Simulation summary

Formula	Symmetry	System	Method	Remark	Result	lab value
aluminium monoxycarbide(112̄0) slab	P6̄m2	6.9 Å thick film	DFT-r2SCAN	-	ionization energy 5.37 eV	-
AlCuSi₂O₆	C2/c	substitutional mercury on the aluminum site, substituted fraction x = 1/4	DFT-PBEsol	-	substitution energy 7.39 eV	-
WSSe	-	neutral Se vacancy in a sheet, 36-atom cell	HSE06@PBE	doubtful	electron affinity 4.21 eV	-
Sc₅YN₆	P3̄m1	-	rev-vdW-DF2	-	density of states within about 0.4 eV of the Fermi level 0.035 states/eV per atom	-
Cu3Au-type Cu₃Pt(111) slab	-	10.8 Å thick film	DFT-PBE	-	mean distance to the nearest neighbour 2.612 Å; distance between the film's outermost nuclei 8.582 Å; shortest distance between two atoms 2.597 Å	-
Mn₃ZnMgLiO₈	R3m	-	DFT-PBEsol	-	formation energy -1.99 eV/atom	-
Cs2ScInF6	Fm-3m	-	DFT-PBE	-	formation energy -3.06 eV/atom	-
lithium zinc orthogermanate	C2/m	-	DFT-PBEsol	-	shortest distance between two atoms 1.888 Å	-
Ag4Br3Cl	Pm-3m	Pb substituting for Ag (next to 4 Br and 2 Cl), 1 in 16	AM05	doubtful: it includes the strain energy of another functional's geometry	substitution energy 0.09 eV	-
AuSn4	Ccce	(110) surface, 11.4 Å film	PBE+D3	doubtful	density of states within about 0.2 eV of the Fermi level 0.446 states/eV per atom	-
Al₆P₃Sb₂As(100) slab	C2	18.4 Å thick film	DFT-PBEsol	doubtful: it includes the strain energy of another functional's geometry	surface energy 0.72 J/m2	-
NbAlTe₄	P2/m	atomically thin sheet, 2L	SCAN	-	work function 5.07 eV	-
gallium monoselenide(101̄0) slab	P6₃/mmc	9.9 Å thick film	DFT-PBE	-	work function 4.83 eV	GaSe (P-6m2): work function 5.2 eV (ultraviolet photoemission in ultrahigh vacuum)
Ta₂ScYO₈	P2	-	WC	doubtful: it includes the strain energy of another functional's geometry	formation energy -3.28 eV/atom	-
wurtzite zinc telluride(101̄0) slab	-	7.4 Å thick film	PBE0@PBE	-	ionization energy 6.05 eV	ZnTe (phase not stated): ionisation energy 5.76 eV (photothreshold)
CoIrGe₂(001) slab	P2₁	4.8 Å thick film	DFT-PBEsol	-	surface energy 1.34 J/m2	-